Relaxed structures from a DFT study of Ca on Zr's site in ZrO2 (P21/c)

They can include metastable forms and reference structures, such as a clean host or a free molecule. Learned potentials proposed many of the starting structures, and made any amorphous part.

A periodic cell (CaO48Zr23, charge +2), relaxed in HSE06 with forces of up to 0.30 eV/Å left:
72
Lattice="6.0144 -5.2253 -5.2696 6.0144 5.2253 -5.2696 3.4302 0 10.5104" pbc="T T T"
O 8.504 0.833 -7.086
Zr 10.225 -0.238 -6.796
Zr 7.313 2.379 -6.388
O 9.02 -1.86 -5.892
O 10.886 1.265 -5.327
O 6.122 3.804 -5.29
O 6.277 -1.291 -5.161
O 11.447 -1.243 -5.164
O 8.082 1.669 -4.472
Zr 10.098 -2.414 -4.197
Zr 9.764 2.808 -4.141
Zr 6.785 0.252 -3.775
Zr 12.102 0.254 -3.756
O 8.606 -0.945 -3.454
O 8.069 -3.156 -3.402
O 5.307 1.31 -2.775
O 10.502 1.312 -2.745
O 5.315 -3.865 -2.598
O 10.941 -1.332 -2.551
O 5.795 -1.306 -2.54
O 5.696 3.793 -2.483
O 8.041 -3.724 -2.227
O 12.932 0.995 -1.975
O 7.711 0.93 -1.911
O 2.472 0.89 -1.769
Zr 14.572 -0.24 -1.573
Zr 4.164 -0.217 -1.548
Zr 9.413 -0.172 -1.489
Zr 6.532 2.392 -1.171
Zr 6.294 -2.736 -1.068
O 3.014 -1.739 -0.775
O 8.116 -1.633 -0.837
O 8.184 3.629 -0.816
O 4.932 1.286 -0.141
O 10.102 1.273 -0.13
O 5.339 -1.281 0.101
O 10.483 -1.284 0.085
O 7.333 -3.671 0.508
O 7.287 1.693 0.72
O 12.488 1.627 0.751
Zr 8.948 -2.431 0.991
Zr 8.964 2.85 1.076
Ca 0.801 0.012 1.458
Zr 6.132 0.196 1.486
Zr 11.208 0.214 1.517
O 7.742 -0.997 1.823
O 12.839 -0.978 1.904
O 2.76 -0.862 1.904
O 7.733 4.263 1.869
O 9.646 -3.886 2.394
O 4.597 1.315 2.456
O 9.639 1.346 2.475
O 10.067 -1.339 2.681
O 10.105 3.887 2.689
O 5.065 -1.381 2.769
O 6.874 0.919 3.368
Zr 3.576 -0.306 3.697
Zr 8.513 -0.236 3.714
Zr 10.692 -2.754 3.985
Zr 5.657 2.393 4.138
Zr 5.696 -2.867 4.166
O 7.35 -1.7 4.514
O 7.209 3.63 4.507
O 9.323 -3.882 5.047
O 4.08 1.248 5.055
O 9.167 1.221 5.119
O 4.554 -1.302 5.36
O 6.38 1.679 6.016
Zr 8.046 2.829 6.336
Zr 8.15 -2.437 6.361
Zr 5.2 0.188 6.759
O 6.892 -0.934 7.108
